* schafarzikite (FeSb2O4): BLYP (remark: without LO-TO splitting) highest-frequency Γ mode without LO–TO splitting 648 cm⁻¹ [lab value: highest zone-centre phonon 709 cm⁻¹ (polarised Raman)]
* skutterudite CoSb3: MS2 (remark: without LO-TO splitting) highest-frequency Γ mode without LO–TO splitting 283 cm⁻¹ [lab value: highest zone-centre phonon 275 cm⁻¹ (skutterudite, highest infrared-active F_u mode, far-infrared spectroscopy)]
* cubic Cs2NaFeCl6: vdW-DF-cx (remark: without LO-TO splitting) highest-frequency Γ mode without LO–TO splitting 284 cm⁻¹ [lab value: highest zone-centre phonon 299.7 cm⁻¹ (single crystal, 110 K, polarised Raman scattering)]
* zincochromite (ZnCr2O4): r²SCAN+U, harmonic (remark: without LO-TO splitting) highest-frequency Γ mode without LO–TO splitting 687 cm⁻¹ [lab value: highest zone-centre phonon 688 cm⁻¹ (cubic spinel, single crystal, 300 K, Raman scattering)]
* B1 RbF: r²SCAN+D3 (remark: without LO-TO splitting) highest-frequency Γ mode without LO–TO splitting 165 cm⁻¹ [lab value: highest zone-centre phonon 156 cm⁻¹ (far-infrared reflection)]
* monoclinic KEuGeS4 (space group P21, monoclinic): PBE+D3 (remark: without LO-TO splitting) highest-frequency Γ mode without LO–TO splitting 400 cm⁻¹
* hexagonal BaFe12O19 (space group P63/mmc, hexagonal): PET-OMat, harmonic, on a structure that the potential relaxed and DFT didn't (remark: without LO-TO splitting) highest-frequency Γ mode without LO–TO splitting 696 cm⁻¹ [lab value: BaFe12O19 (M-type hexaferrite (magnetoplumbite), P63/mmc): highest zone-centre phonon 720 cm⁻¹ (film, Raman scattering)]
* Mg3Al2Si3O12 (space group Ia-3d): SCAN (remark: without LO-TO splitting) highest-frequency Γ mode without LO–TO splitting 1073 cm⁻¹
* KTaO3 (space group Pm-3m): MS2 (remark: without LO-TO splitting) highest-frequency Γ mode without LO–TO splitting 530 cm⁻¹ [lab value: highest zone-centre phonon 838 cm⁻¹ (cubic perovskite, 232 K, infrared reflectance)]
* B1 NbC: optB88-vdW (remark: without LO-TO splitting) highest-frequency Γ mode without LO–TO splitting 513 cm⁻¹ [lab value: zone-centre TO phonon 17 THz (zone-centre optical mode, TO and LO not distinguished)]
* cubic GaAs: vdW-DF3-opt2 (remark: without LO-TO splitting) highest-frequency Γ mode without LO–TO splitting 256 cm⁻¹ [lab value: highest zone-centre phonon 267.5 cm⁻¹ (zone-centre TO phonon)]
* rock-salt SrSe (space group Fm-3m): PBE+D3 (remark: without LO-TO splitting) highest-frequency Γ mode without LO–TO splitting 138 cm⁻¹ [lab value: zone-centre TO phonon 141 cm⁻¹]